Within DFT (PBEsol), LaTaO4 [I41/a] is found to have a volume of 14 Å³/atom. In experiments on LaTaO4 (Cmc21), the volume is 13.63 Å³/atom (diffraction).

Within HSE06+BSE, GeF₄ [C2/c] (+1% biaxial strain in the (010) plane) is found to have a binding energy of the lowest direct exciton of 3.819 eV, an energy of the lowest bright exciton of 5.264 eV and a refractive index at 589 nm with excitons of 1.436.

Within DFT (PBEsol), MgCoMn2B [P4/mmm] is found to have a net magnetic moment of 1.2 μB/atom.

Within DFT (PBEsol), TlGaTe₂ [I4/mcm] is found to have a volume of 29 Å³/atom. In experiments on it, the volume is 30.48 Å³/atom (diffraction).

Within hybrid DFT (HSE06), ScCu4Cd [F-43m] is found to have a calculated band gap of 0.0 eV.

C₂₄H₁₅F₆O₈NS₈ [P1̄] was studied in r2SCAN+D3(BJ), where its hole mass (harmonic mean over directions) equals 1.827 m_e.

Within DFT (PBEsol), Zn₄SSe₂Te [I4̄2m] is found to have a formation energy of -0.6 eV/atom.

Within DFT (PBEsol), CaRhO₆Br [P312] (on the lattice of SrRhO6Br) (remark: doubtful: two programs disagree under PBEsol) is found to have a mean electron effective mass of 1.75 m_e.

Within r2SCAN-L, ordered In₂.₅Ga₀.₅Te₄ [I4̄] (+3% uniaxial strain along [001]) is found to have a density of states within about 0.4 eV of the Fermi level of 0.320 states/eV per atom.

Ti₂MnPt₂CuIn₂ [P4̄m2] was studied in PBEsol+SOC, where its net magnetic moment equals 0.2 μB/atom.

Pt₂Si₃ [P3̄m1] was studied in DFT (PBEsol), where its density of states within about 0.2 eV of the Fermi level equals 0.432 states/eV per atom.

Within SevenNet-0 (machine-learned potential), ZrNbO₄ [Pmmm] is found to have a formation energy of -2.9 eV/atom.

Sr2ZrPt3Sb4 [P-4m2] was studied in DFT (LDA), where its formation energy equals -0.8 eV/atom.

HgCd₃S₃Te [P3m1] was studied in DFT (PBEsol), where its volume equals 27 Å³/atom.

Within DFT (r2SCAN), Ba₃Mo₂O₉ [R3̄m] (remark: doubtful) is found to have a hole mass (harmonic mean over directions) of 2.656 m_e.

Hf₅Se₄ [I4/m] was studied in SevenNet-l3i5 (machine-learned potential), where its shear modulus (Hill average) equals 35.13 GPa, its Young's modulus (Hill average) equals 92.09 GPa, its elastic constant C11 equals 104.7 GPa, its elastic constant C12 equals 66.08 GPa, its elastic constant C13 equals 61.59 GPa and its elastic constant C33 equals 149.6 GPa.

InSnO3 [P-31m] was studied in mTASK, where its hole mass (harmonic mean over directions) equals 0.774 m_e.

Within WC, Y₂ZrO₃ [P3̄m1] is found to have a density of states within about 0.2 eV of the Fermi level of 0.411 states/eV per atom.

Na₂IrF₆ [P3̄1m] (at 10 GPa) was studied in HISS, where its largest spin moment on one atom equals 0.644 μB.

La₂AsBi [P4/mmm] was studied in DFT (PBEsol), where its lowest optical phonon at the zone centre (negative if imaginary) equals 57.50 cm⁻¹.

Within DFT (r2SCAN), SrAg2Al2 [P4/nmm] is found to have a volume of 22 Å³/atom.

Within PET-OMat-S (machine-learned potential), RuCu₂Al₃ [P3̄m1] is found to have a lowest optical phonon at the zone centre (negative if imaginary) of 115.6 cm⁻¹.

SrGe₂Br₆ [C2/m] was studied in r2SCAN+rVV10, where its formation energy equals -1.3 eV/atom.

Within PET-OMAD-S (machine-learned potential), MgHgPb₂P₄ [I4̄] is found to have a lowest optical phonon at the zone centre (negative if imaginary) of 42.25 cm⁻¹.

Within DFT (PBEsol), Ag₃Ga₂InSeS₅ [P1] is found to have a calculated smallest direct gap of 0.624 eV.

CsK₂Au₃C₆ [C2/m] was studied in r2SCAN+rVV10, where its hole mass (harmonic mean over directions) equals 0.730 m_e.

Within rSCAN, PdCo₃GeSi₃ [R3] is found to have a density of states within about 0.2 eV of the Fermi level of 0.424 states/eV per atom.

Ni3In [P63/mmc] was studied in HSEsol (remark: doubtful), where its volume equals 13 Å³/atom.

Within DFT (PBEsol), MgRuCo₂C [P4/mmm] is found to have an orbital moment of the most magnetic element of 0.020 μB, a Poisson's ratio (Hill average) of 0.243, a longitudinal speed of sound in a polycrystal of 6.687 km/s, a transverse speed of sound in a polycrystal of 3.895 km/s and an elastic Debye temperature of 572.8 K.

Within r2SCAN+rVV10, In2B4PSb5 [P3m1] (+0.75% biaxial strain in the (0001) plane) is found to have a lattice constant a of 3.509 Å, a lattice constant c of 24.47 Å, a density of 5.808 g/cm³, a mean distance to the nearest neighbour of 2.306 Å, a shortest distance from B to its first shell of neighbours of 2.095 Å and a longest distance from B to its first shell of neighbours of 2.351 Å.

NdRh₂Cd [Pmma] was studied in MACE-MPA-0 (machine-learned potential), where its volume equals 21 Å³/atom.

Ti₄Mo₃ [Cm] (at 5 GPa) was studied in DFT (r2SCAN), where its calculated band gap equals 0.0 eV.